DFT results

DFT (PBEsol) predicts that TaNbSb2O10 (Pm) (+0.75% (100) biaxial strain) has a longest distance from O to its first shell of neighbours of 2.228 Å and a strain normal to the (100) plane of -0.454 %.

HSE06@PBE predicts that SnGeO2 (Cm) has a calculated smallest direct gap of 2.680 eV.

PET-OMat-S (machine-learned potential) predicts that Cu2Al2SbPCl2 (C2) ((100) in-plane biaxial strain of +1.6%, no out-of-plane cell relaxation) has an energy relative to the unstrained cell of 3.958 meV/atom and a mean in-plane stress, positive in tension of 1.492 GPa.

SevenNet-0 (machine-learned potential) gives ThIr2Si2 (P4/nmm) (+1.5% (001) biaxial strain) (remark: without LO-TO splitting) a top optical phonon of 379 cm-1.

DFT (PBEsol) predicts that β-cuprous chloride has a volume of 19 Å³/atom. In the lab, it shows a volume of 21.25 Å³/atom (diffraction).

DFT (PBEsol) gives a two-dimensional structure of GeAsSe (+3% in-plane biaxial strain) an ionization energy of 5.7 eV.

DFT-LDA predicts that hcp iridium (remark: doubtful: it includes the strain energy of another functional's geometry) has an energy relative to the fcc structure of 78.85 meV/atom.

DFT (PBE) predicts that SrMgCuAs2 (P3m1) has a volume of 23 Å³/atom.

PBE+D3(BJ) predicts that Sn2GeSiO8 (Pm) (+1.5% (001) biaxial strain) has a volume of 11 Å³/atom.

r2SCAN meta-GGA gives AuCuSn8 (C222) (remark: doubtful) a density of states within about 0.2 eV of the Fermi level of 0.422 states/eV per atom.

PBE+U gives HfTi2VO8 (Cm) (+3% (001) biaxial strain) a net moment of 0.1 μB/atom.

PBE+D3(BJ) predicts that HfTaSe4 (P2/m) has a density of states within about 0.2 eV of the Fermi level of 0.344 states/eV per atom, a shear modulus (Hill average) of 32.66 GPa and a Young's modulus (Hill average) of 77.94 GPa.

r2SCAN meta-GGA predicts that TiNb4C2N3 (R-3m) has a calculated band gap of 0.0 eV.

SevenNet-l3i5 (machine-learned potential) gives Cu5As (R32) an elastic constant C44 of 24.67 GPa.

PET-OMat-S (machine-learned potential) gives Rb2LiTe3 (Cmcm) a shear modulus (Hill average) of 8.04 GPa and a Young's modulus (Hill average) of 20.12 GPa.

GFN1-xTB (tight binding) predicts that NbMoSe2S2 (P3m1) (P3m1 ordered phase, 10% dissimilar pairs) has a volume of 18 Å³/atom.